Computed values

HSE06@PBE predicts that ZnHgCdS₃ (P3m1) (+6.75% shear, axes [11̄00] and [112̄0]) has a calculated electronic band gap of 1.38 eV.
PET-MAD-S 1.6 (machine-learned potential) predicts that MgAu (P6₃/mmc) has a mean atomic volume of 20.7 Å3/atom. Experiment gives MgAu (Pm-3m) a volume of 17.31 Å³/atom (diffraction).
DFT (PBE) gives LiCl (P6₃mc) a relative energy (rocksalt phase = 0) of -23.46 meV atom⁻¹.
DFT (PBEsol) gives Zr₂HfSiO₈ (Pmmm) an average electron effective mass of 0.55 m_0.
PW91 predicts that PtCuAl2 (P2/m) (+3% biaxial strain in the (001) plane, other dimensions held) has a D(E) averaged from about 0.2 eV below to about 0.2 eV above EF of 0.346 states/eV per atom and a Fermi-surface average of vF of 7.117 10⁵ m/s.
DFT (PBEsol) predicts that LaSbAl2O6 (R3) has an average electron effective mass of 0.43 m_0.
DFT (PBEsol) predicts that ZrAl₂BaO₆ (P4/mmm) (at 2.5 GPa) has a volumetric strain of -1.201 %.
LAK gives PbGe₉ (Imm2) (under uniaxial strain of -3% in the [100] direction) a D(E) averaged from about 0.2 eV below to about 0.2 eV above EF of 0.051 states/eV per atom.
DFT (PBE) predicts that Al₄SbAs₃ (P4̄3m) (+2.25% biaxial strain parallel to (001)) has a mean atomic volume of 25.7 Å3/atom.
DFT-LDA gives a two-dimensional structure of Ge₂SeTe a calculated lowest direct bandgap of 0.513 eV.
CHGNet 0.3.0 (machine-learned potential) predicts that AlScLa₂O₆ (P4/mmm) (remark: without LO-TO splitting) has a maximum zone-center phonon frequency (no LO-TO splitting) of 773 cm^-1.
DFT (PBEsol) predicts that NiCo₄Ge (P6̄m2) (at 7.5 GPa) has a D(E) averaged from about 0.2 eV below to about 0.2 eV above EF of 1.281 states/eV per atom, a spin polarization near EF of -62.12 % and a max. atomic spin moment ms of 1.440 μ_B.
DFT (PBEsol) predicts that SnPtCdLi (F4̄3m) has a bulk modulus B0 of 100 GPa.
DFT (PBEsol) predicts that Ru₂BaSrO₆ (P4/mmm) (-0.5% biaxial strain parallel to (001)) has a calculated electronic band gap of 0.00 eV.
r2SCAN meta-GGA predicts that ScAlN2 (P4/mmm) (+1.6% biaxial strain in the (110) plane) has a hole effective mass mh* harmonically averaged over directions of 0.329 m_0, a strain energy of 6.729 meV atom⁻¹ and a direction-averaged in-plane stress σip (positive for tension) of 6.794 GPa.
LAK gives W₂Ta₂CN₃ (Cm) (lattice fixed to that of Ta₂Nb₂CN₃) a D(E) averaged from about 0.2 eV below to about 0.2 eV above EF of 0.437 states/eV per atom.
DFT (PBE) gives Ta₂ScYO₈ (P2) a calculated lowest direct bandgap of 4.237 eV.
DFT (PBEsol) predicts that ZnMg₂CdO₄ (Pm) (+2.25% shear, axes [010] and [001]) has an average electron effective mass of 0.24 m_0.
DFT (PBEsol) predicts that hcp Sc (P63/mmc) has a D(E) averaged from about 0.2 eV below to about 0.2 eV above EF of 1.932 states/eV per atom, a Fermi-surface average of vF of 2.368 10⁵ m/s, an intraband plasma frequency ωp (isotropic average) of 3.943 eV, an unscreened plasma energy in the basal plane of 3.229 eV, a c-axis Drude plasma frequency of 5.078 eV and a bulk resistivity × MFP, directional mean of 8.727 10⁻¹⁶ Ω m².
PBE+U gives VNiLi₂F₇ (Imma) a max. atomic spin moment ms of 1.890 μ_B.
DFT (PBE) gives ZrHfSr₂O₆ (Amm2) a heat of formation of -3.33 eV/atom.
HSE06@PBE gives Al₂GaAs₃ (I4̄m2) (lattice fixed to that of GaAl₂P₃) a calculated electronic band gap of 1.86 eV.
MACE-MPA-0 (machine-learned potential) predicts that antifluorite Rb₂S ((001) biaxial strain, ε∥ = -3%, ε⊥ = 0) has a lowest zone-centre optic mode frequency (negative when imaginary) of 80.60 cm^-1.
r2SCAN meta-GGA predicts that Pb2ScNbO6 (P4/mmm) has a heat of formation of -2.52 eV/atom.